Simulation summary

Task: estimate the the study of a defect (r2SCAN+rVV10, against HSE06's band edges) result for the cadmium self-interstitial (Cdᵢ) in MgCdGe₂As₄ (I-4, #82).
Answer: defect's formation energy in mid-gap, under the growth that favours it 2.28 eV and interstitial's formation energy in mid-gap, from its element 1.93 eV

Task: estimate the r²SCAN result for Ca4Hf4O11 (Pm).
Answer: density 6.86 g/cm³, energy above competing phases 68 meV/atom and cohesive energy 6.89 eV/atom

Task: estimate the r2SCAN+rVV10 result for La₄As₂I₃ (P-3m1, #164).
Answer: shear modulus 16 GPa and Young's modulus 40 GPa

Task: estimate the r2SCAN+rVV10, harmonic result for rhombohedral Al4C3 (R-3m).
Answer: lowest optical phonon at Γ (negative if imaginary) by r2SCAN 179 cm⁻¹, highest phonon at Γ without the LO shift by r2SCAN 885 cm⁻¹, lowest phonon among the waves that double the cell (negative if imaginary) by r2SCAN 110 cm⁻¹, most imaginary phonon (negative, or 0 if there is none) by r2SCAN 0 cm⁻¹, top of the phonon spectrum by r2SCAN 886 cm⁻¹ and mean phonon frequency by r2SCAN 478 cm⁻¹
In the lab, it shows a highest zone-centre phonon of 864 cm⁻¹ (the highest of six Raman-active modes, at room temperature, by Raman spectroscopy, on a powder).

Q: What does r²SCAN give for HfGaGe (Cmcm)?
A: The density is 10.08 g/cm³, the energy above competing phases is 19 meV/atom, the cohesive energy is 4.88 eV/atom and the states at Fermi level is 0.36 per eV per atom.

Task: estimate the r²SCAN result for the (001) surface of Li3YPt2 (C2/m).
Answer: work function 2.81 eV

Q: What does r2SCAN+U give for the (10-2) surface of Fe4Ti2O9 (C2/c)?
A: The adsorption energy of H on an anion is -1.61 eV.

Task: estimate the r²SCAN result for Ag2CuAsO4 (P1).
Answer: electronic permittivity by r2SCAN 6.28

Q: What does r2SCAN+rVV10 give for Rb2MoF8 (Pnma)?
A: The formation energy is -2.95 eV/atom.

Q: What does r²SCAN give for Ti₇Ta₈CoC₁₆ (P-1, #2)?
A: The formation energy is -0.75 eV/atom.

Task: estimate the r²SCAN result for the (101) Y₃AgN surface (Imma, #74).
Answer: surface energy 1.16 J/m2

Q: What does HSE give for β-CdP₂?
A: The computed least direct gap is 2.31 eV.
Experiment gives it a band gap of 2.02 eV (single crystal, 293 K).

Task: estimate the r²SCAN result for Nb₃W (Fm-3m, #225).
Answer: shear modulus 37 GPa and Young's modulus 105 GPa

Task: estimate the r²SCAN result for YCoAsO (P4/nmm, #129).
Answer: volume 15.3 Å³/atom

Q: What does r2SCAN+rVV10 give for the (131) CrB-type VB surface?
A: The surface energy is 4.25 J/m2.

Q: What does r2SCAN+rVV10 give for a neutral lanthanum vacancy (V_La) in La₃AgSnSe₇ (P6₃, #173)?
A: The change of the net moment by a vacancy is 0.00 μB.